Calculated properties

NaYAsBr in R3m, no. 160, +2% isotropic strain within the (0001) plane by revPBE → calculated energy band gap 2.20 eV
berlinite (AlPO4) in P3121 by PBE → effective mass of electrons 0.53 m₀
cubic SrNbO3, at a pressure of 5 GPa by RPBE (remark: doubtful) → density of states within about 0.2 eV of the Fermi energy 0.248 states/eV per atom
WHfS2Se2 in P3m1, no. 156 by vdW-DF-cx → density of states within about 0.2 eV of the Fermi energy 0.174 states/eV per atom
HfZr3Se8 in Cmmm by PBE (remark: doubtful) → density of states within about 0.4 eV of the Fermi energy 0.406 states/eV per atom
W2MoO9 in Cmmm, no. 65, -1.5% isotropic strain within the (001) plane by PBEsol (remark: doubtful: the gap is so narrow that the bands may be inverted) → harmonic average of the effective mass of holes over crystal directions 1.854 m₀
MnP-type nickel germanide, +0.75% isotropic strain within the (001) plane by PBE → V/N 13.8 Å³/atom [experiment: unstrained NiGe (Pnma): volume = 13.40 Å³/atom (diffraction)]
AlSb (aluminum antimonide) in I-4m2, no. 119 by PET-OMAD-S (machine-learned potential) (remark: doubtful: the cell is unstable against strain in DFT) → C44 24.69 GPa
MoReTe4 in P-6m2, no. 187, at a pressure of 2 GPa by LDA → V/N 23.1 Å³/atom
Co2InGe6 in P4/mbm, no. 127 by PBE → maximum site-projected spin moment 0.010 μ_B
Pb3STe2 in I4/mmm, no. 139 by PBE → V/N 33.2 Å³/atom
ordered WS1.75Te0.25 in P3m1, no. 156, uniaxial strain ε = +3% along [11-20] by GFN1-xTB (tight binding) (remark: doubtful) → harmonic average of the effective mass of holes over crystal directions 0.686 m₀
β-chromium(III) phosphate, +1.5% isotropic strain within the (001) plane by PBE0 (remark: not the ground state) → calculated energy band gap 4.29 eV
Heusler TiAlRu2 in Fm-3m, no. 225 by PBEsol → density of states within about 0.2 eV of the Fermi energy 0.905 states/eV per atom, average vF 3.297 10⁵ m/s
KAgAlF5 in Pmmm, no. 47, [001], [100] shear strain component = +1.12% by PET-OMAD-S+D3(BJ) (machine-learned potential) → elastic strain energy 0.099 meV per atom, shearing stress (τ) 0.200 GPa
cobalt triphosphide skutterudite by PBE → formation enthalpy -0.53 eV atom⁻¹ [experiment: formation enthalpy = -48.9 kcal/mol (298 K)]
TiO (titanium monoxide) in P63/mmc, no. 194 by SevenNet-l3i5 (machine-learned potential) → V/N 9.8 Å³/atom [experiment: TiO (Fm-3m): volume = 9.11 Å³/atom (diffraction)]
LaCrTeO6 in P-31c, no. 163, uniaxial strain ε = +2.25% along [11-20] by HSE06 → calculated energy band gap 4.13 eV
CsReS4 in I41/amd, no. 141 by PBEsol → harmonic average of the effective mass of holes over crystal directions 1.083 m₀
Ru8CuAl7 in I4/mmm, +1% biaxial strain in the (001) plane by PET-OMat-S (machine-learned potential) → V/N 13.6 Å³/atom
RuCo2PtSi8 in P4/mmm by revPBE → calculated energy band gap 0.00 eV
Zn2AsBr in R3m, no. 160, uniaxial strain ε = +1.5% along [11-20] by LDA → a-axis lattice constant 4.040 angstrom, c-axis lattice parameter 19.82 angstrom, calculated density 5.022 g/cm^3, average nearest-neighbour interatomic distance 2.391 angstrom, shortest Zn–neighbor distance in the first coordination shell 2.311 angstrom, longest Zn bond length in the first coordination shell 2.352 angstrom
Sr2PdAu3Ge4 in I212121 by PET-OMat-S (machine-learned potential) → V/N 21.7 Å³/atom
SrCd2As2 in P-3m1, no. 164, +1.2% isotropic strain within the (0001) plane by HSE06@PBE → calculated energy band gap 0.83 eV
LiCuZr4S8 in F-43m, no. 216 by GFN1-xTB (tight binding) → calculated energy band gap 0.00 eV
Al4C2Ge in R3m, no. 160, at a pressure of 9 GPa by PBE (remark: doubtful: the k-mesh, or the interpolation on it, may be too coarse) → N(EF) 0.353 states/eV per atom
ordered CuIn0.5Al0.5O2 in C2/m, no. 12 by PBEsol → V/N 11.8 Å³/atom
Sr2IrO2S2 in Imm2, no. 44 by r2SCAN → total magnetic moment per atom 0.14 Bohr magnetons per atom
GePN3 in Amm2, no. 38 by r2SCAN (remark: without LO-TO splitting) → highest optical phonon frequency at Γ 1117 1/cm
ordered CuIn0.5Ga0.5Se2 in I-4, no. 82, under biaxial strain of +2% in the (001) plane, other dimensions fixed by PBE → elastic strain energy 6.569 meV per atom, ⟨σ∥⟩ (tension positive) 2.232 GPa
S in P3121 by SCAN (remark: without LO-TO splitting) → highest optical phonon frequency at Γ 503 1/cm [experiment: S (Fddd): highest zone-centre phonon = 476.8 cm⁻¹ (vibrational spectroscopy below 20 K)]
ordered Li0.5K0.5TaO3 in R3, no. 146 by PBE → harmonic average of the effective mass of holes over crystal directions 1.681 m₀